First-principles data

[HSE06+D3(BJ)] NbCdI4 in C2/m (remark: doubtful: the cells may be in different spin or electronic states, so their differences needn't come from the stated change): mean atomic volume = 31.0 Å^3/atom
[DFT-PBEsol] MoRhCu4 in F-43m: bulk resistivity at room temperature = 76.9 uOhm cm
[r2SCAN+rVV10] rhombohedral MoS2: mean atomic volume = 18.0 Å^3/atom [expt.: volume 17.73 Å³/atom (diffraction)]
[DFT-PBEsol] KLiCdO2 in P3m1: Debye temperature (elastic) = 373.4 K
[WC] AlSc2In in Pmmm: formation energy per atom = -0.47 eV atom⁻¹
[DFT-PBEsol] Sc4MoAl3 in I4/mmm: bulk resistivity at room temperature = 33.7 uOhm cm
[DFT-HSE06] Y2Fe4SnSi3 in Amm2: computed band gap = 0.00 eV
[DFT (LDA)] ordered Ga0.5Al0.5P in P-4m2, [100], [001] shear strain component = +2.25%: elastic strain energy = 2.040 meV/atom, shear stress τ = 1.466 GPa